Simulation summary

MGGAC predicts that As₄Se₂S₃ (C2/c, no. 15) (uniaxial strain ε = -3.6% along [100]) has a calculated electronic band gap of 1.18 eV.
HISS gives Ag13In3 (Amm2) (+2% uniaxial strain along [100]) a calculated electronic band gap of 0.00 eV.
HSE06+D3 predicts that N (C2/c) (at 6 GPa) has a calculated electronic band gap of 8.70 eV. In experiments on N2 (Pa-3), the optical gap is 8.5 eV (film, 6 K, VUV absorption).
PBEsol predicts that BaSeF₆ (C2, no. 5) has a calculated electronic band gap of 4.33 eV.
DD-r2SCANH gives X2-scandium monosilicate (C2/c, no. 15) (under biaxial strain of +1.5% in the (001) plane, other dimensions fixed) a calculated electronic band gap of 7.41 eV.
LDA (VWN) predicts that Fe2TlS2 (I4/mmm) has a calculated electronic band gap of 0.00 eV.
HSEsol gives Pb₅S₂SeTe₂ (I4mm, no. 107) (biaxially strained by +2.4% in the (110) plane) a calculated electronic band gap of 0.97 eV.
PBEsol gives Sn6Ge5Si (P3m1) (-0.8% biaxial strain in the (0001) plane) a calculated electronic band gap of 0.00 eV.
HSE06 predicts that Sn₂KCsAs₂ (P3m1, no. 156) has a calculated electronic band gap of 0.67 eV.
LDA predicts that C₁₆H₁₀HgN₄O₂ (P-1, no. 2) has a calculated electronic band gap of 1.85 eV.
SCC-DFTB+LJ (tight binding) gives C₂₈H₃₀O₂S₂ (P-1, no. 2) (P = 1 GPa) a calculated electronic band gap of 1.51 eV.
HSE06 gives Ni₅Ir₇ (Pmm2, no. 25) (lattice parameters set to Co₇Ni₅ values) a calculated electronic band gap of 0.00 eV.